According to PET-OMAD-S+D3(BJ) (machine-learned potential), a two-dimensional crystal of Sn2GeSe6 (P-31m) (1-layer) has a cleavage energy of 0.6 J/m².
According to GFN1-xTB (tight binding), a neutral Nb antisite on the Mo site (site 3 of 3) in Mo3NbS8 (Pmm2) (24 atoms/cell) has a density of states within about 0.4 eV of the Fermi level of 0.514 states/eV per atom.
According to TPSS, P substituting for N (site 1 of 3) in Ti8CN7 (Cmmm) (7.14% P) has a density of states within about 0.4 eV of the Fermi level of 0.408 states/eV per atom.
At the optB88-vdW level, the (11-20) surface of LiGaSe2 (R3m) (8.1 Å film) shows an ionization potential of 5.8 eV.
According to DFT-r2SCAN, a neutral Y vacancy defect in wakefieldite (VYO4) (36 atoms/cell) has a mean outward shift of the defect site's first shell of neighbours of 0.075 Å and a largest shift of a host atom of 0.128 Å.
According to MACE-MPA-0 (machine-learned potential), AlCuCo2 (C2/c) (remark: without LO-TO splitting) has a top optical phonon of 370 cm⁻¹.
According to r2SCAN+rVV10, BiSbSe2Te (R3m) has a hole mass (harmonic mean over directions) of 0.305 m_e.
According to WC, the (111) surface of Au3Cu (Pm-3m) (9.2 Å film) (remark: doubtful: it includes the strain energy of another functional's geometry) has a surface energy of 1.1 J/m².
According to DFT-PBEsol, WGeSi (Cm) has a lattice constant a of 12.21 Å, a lattice constant b of 4.609 Å, a lattice constant c of 4.617 Å, a density of 11.12 g/cm³, a mean distance to the nearest neighbour of 2.617 Å and a β of the conventional cell of 101.0 °.
According to DFT-HSE06, CaCd2P2 (P-3m1) has a calculated widest gap near the Fermi level of 1.787 eV and a calculated gap between filled and empty levels of 1.787 eV. Experimentally, it has a band gap of 1.58 eV (powder, photoluminescence).
At the MACE-MPA-0 (machine-learned potential) level, Al2Ni (P-3m1) shows a volume of 14 Å³ per atom.
At the PW91 level, a (1 1 0) slab of CuNiIrRu (Pmm2) (8.7 Å slab) shows a density of states within about 0.2 eV of the Fermi level of 1.158 states/eV per atom.
According to DFT-HSE06, TiGeO4 (Cmmm) has a calculated band gap of 2.8 eV.
According to vdW-DF-cx, substitutional La on the Mg site (site 1 of 3) in ordered Mg0.375Zn0.625O (P3m1) (1 out of 9) has a calculated gap between filled and empty levels of 0.000 eV.
According to DFT-PBE, TiRu2IrO8 (P2/m) has an energy of formation of -1.5 eV per atom.
According to SevenNet-l3i5 (machine-learned potential), N substituting for C (next to 6 Ta) in Ta2TiC3 (C2/m) (under -0.75% of biaxial strain in the (11-20) plane ({110} on the underlying cubic axes), 1 in 12) has a substitution energy of -0.7 eV.
According to DFT-r2SCAN, TaWGe2Si2 (C2/m) (remark: doubtful: it includes the strain energy of another functional's geometry) has an energy of formation of -0.1 eV per atom.
At the DFT-HSE06 level, a two-dimensional crystal of ordered Sn0.5Ge0.5Se shows a calculated band gap of 1.4 eV.
According to DFT-PBE, a (1 0 0) slab of MnP-type PdGe (Pnma) (11.7 Å slab) has a mean distance to the nearest neighbour of 2.524 Å, a distance between the film's outermost nuclei of 10.87 Å and a shortest distance between two atoms of 2.484 Å.
According to DFT-PBEsol, ordered Hf0.5Zr0.5N (Pmma) has a bulk modulus of 275 GPa.
According to DFT-PBEsol, a (1 0 0) slab of PdCo (Pmmn) (9.2 Å slab) has a surface energy of 2.1 J/m².
At the PBE+D3(BJ) level, a two-dimensional crystal of ordered InTe0.25Se0.625S0.125 (Pm) (2L) (remark: doubtful) shows an electron affinity of 4.5 eV.
According to revPBE, a (0 1 0) slab of PdSeS (Pca2_1) (11.4 Å slab) has an electron affinity of 5.0 eV.
At the MACE-MPA-0 (machine-learned potential) level, a neutral Si vacancy (site 1 of 2) in Si2GeN4 (P21/m) (28-atom cell, from the pure elements) shows a defect formation energy of 11.5 eV.
According to PBE+D3(BJ), a (0001) slab of phenacite-type Ge3N4 (6.2 Å slab) has a surface energy of 2.1 J/m².
At the DFT-PBE level, a (0 0 1) slab of rock-salt TiN (Fm-3m) (6.4 Å slab) shows a density of states within about 0.2 eV of the Fermi level of 0.408 states/eV per atom.
At the DFT-PBEsol level, a (10-10) slab of 2H-NbLiS2 (5.8 Å slab) shows an ionization potential of 4.7 eV.
At the DFT-PBEsol level, a neutral interstitial H atom in ordered Hf0.5Ti0.5N (P2/m) (24 atoms/cell) shows a largest shift of a host atom of 0.127 Å.
According to DFT (LDA), NiCuAl (P3m1) has a density of states within about 0.4 eV of the Fermi level of 0.577 states/eV per atom.
According to PBE0@PBE, a two-dimensional crystal of BN (P-6m2) (1-layer) has a calculated band gap of 6.3 eV. When BN (P-6m2) is measured, the optical gap is 5.83 eV (film, 1 layer, UV-vis absorption).
At the DFT-PBE level, AlScYLaO6 (R3) shows an elastic Debye temperature of 563.7 K.
At the DFT-PBEsol level, a (0 0 1) slab of PdTe2 (Pa-3) (16.9 Å slab) (remark: doubtful: it includes the strain energy of another functional's geometry) shows a surface energy of 0.5 J/m².